{"compound": "4H-silicon carbide", "system": "shear strain of +4.5% between the [0001] and [1-100] directions", "method": "HSE06", "calculated VBM–CBM gap [eV]": 2.9, "lab value": "unstrained SiC (4H polytype, P63mc): band gap = 3.26 eV"}
{"compound": "TaMo4", "space_group": "R-3m, rhombohedral", "method": "PBEsol", "formation energy [eV atom⁻¹]": -0.1}
{"compound": "CaMn3O6", "space_group": "R3, rhombohedral", "method": "PBEsol", "electron effective mass m* [m₀]": 1.79}
{"compound": "VTaP2", "space_group": "Pmc21, orthorhombic", "method": "r²SCAN", "formation energy [eV atom⁻¹]": -0.9}
{"compound": "Fr3CsPt2H4", "space_group": "Amm2, orthorhombic", "system": "biaxial ε_∥ = -1.5%, (100) plane", "method": "r²SCAN", "atomic volume [Å^3/atom]": 27}
{"compound": "K2ZrO3 (potassium zirconate)", "space_group": "Cmmm, orthorhombic", "method": "HSE06", "atomic volume [Å^3/atom]": 16, "lab value": "K2ZrO3 (Pnma): volume = 18.20 Å³/atom (diffraction)"}
{"compound": "BaCuZnAl", "space_group": "R3m, rhombohedral", "method": "PBEsol", "electrical resistivity at 300 K [μΩ·cm]": 28}
{"compound": "Ni3Zn", "space_group": "Pm-3m, cubic", "method": "PBEsol+DMFT", "highest long-lived on-site d-electron moment in the paramagnetic (PM) phase [Bohr magnetons]": 0.233, "largest equal-time local magnetic moment of any d shell [Bohr magnetons]": 0.991, "quasiparticle mass renormalization": 1.985}
{"compound": "Sn2HfSiO8", "space_group": "Imm2, orthorhombic", "method": "GW (G₀W₀@r2SCAN)", "calculated minimum direct band gap [eV]": 4.199}
{"compound": "delafossite silver aluminate", "space_group": "R-3m, rhombohedral", "system": "ε_biax = +1.6% in the (0001) plane, all other strains zero", "method": "r²SCAN", "average nearest-neighbour interatomic distance [Å]": 1.981, "minimum distance from O to its nearest neighbors [Å]": 1.936, "longest O bond length in the first coordination shell [Å]": 2.117}
{"compound": "CdZnGeO4", "space_group": "Imma, orthorhombic", "method": "PET-OMat-S (machine-learned potential)", "shear modulus (VRH average) [GPa]": 57.10, "E_VRH [GPa]": 148.8, "ν (Hill average)": 0.303, "longitudinal wave velocity of the polycrystalline aggregate [km s⁻¹]": 5.755, "shear sound speed (polycrystalline) [km s⁻¹]": 3.058, "Debye temperature (elastic) [K]": 441.8}
{"compound": "CrAlH6", "space_group": "R-3", "method": "r²SCAN", "electron effective mass m* [m₀]": 0.79}
{"compound": "ordered Sn0.5Ge0.1Si0.4", "space_group": "Imm2, orthorhombic", "method": "LDA", "remark": "doubtful", "electron effective mass m* [m₀]": 0.25}
{"compound": "Sr2CuO4", "space_group": "I4/mmm, tetragonal", "system": "external pressure of 8 GPa", "method": "HSE06", "lowest zone-centre optic mode frequency (negative when imaginary) [1/cm]": 136.2}
{"compound": "antiperovskite Co3MgC", "method": "HSE06", "calculated VBM–CBM gap [eV]": 0.0}
{"compound": "Cd2Be2STe3", "space_group": "P3m1", "method": "r2SCAN+SOC", "formation energy [eV atom⁻¹]": -0.4}